{"formula": "tetragonal HfO2", "case": "P = 12 GPa", "xc": "HSE06@PBE", "calculated E_gap [eV]": 6.36, "experimental value": "HfO2 (monoclinic, P21/c) at ambient pressure: band gap 5.54 eV (single crystal, optical measurement quoted from earlier work)"}
{"formula": "PbTiO2S", "sg": "P4mm", "xc": "PBEsol", "calculated E_gap [eV]": 0.87}
{"formula": "ScAl2BN4", "sg": "Cm", "xc": "PBE+D3(BJ)", "calculated E_gap [eV]": 1.98}
{"formula": "MoSeTe", "sg": "P-3m1", "case": "+3% biaxial strain in the (0001) plane", "xc": "GW (G0W0 from PBE)", "remark": "doubtful", "calculated E_gap [eV]": 0.60}
{"formula": "KSbN2O8", "sg": "R-3", "xc": "PBEsol+D3(BJ)", "calculated E_gap [eV]": 2.22}
{"formula": "NbW3S8", "sg": "Pmm2", "xc": "r2SCAN+SOC", "calculated E_gap [eV]": 0.00}
{"formula": "1T-HfS2", "sg": "P-3m1", "xc": "GW (G0W0 from PBE)", "calculated E_gap [eV]": 1.84, "experimental value": "band gap 2.02 eV (300 K, transmittance and thermoreflectance)"}
{"formula": "Ca2GeO4", "sg": "Pbam", "xc": "HSE06@PBE", "calculated E_gap [eV]": 4.54}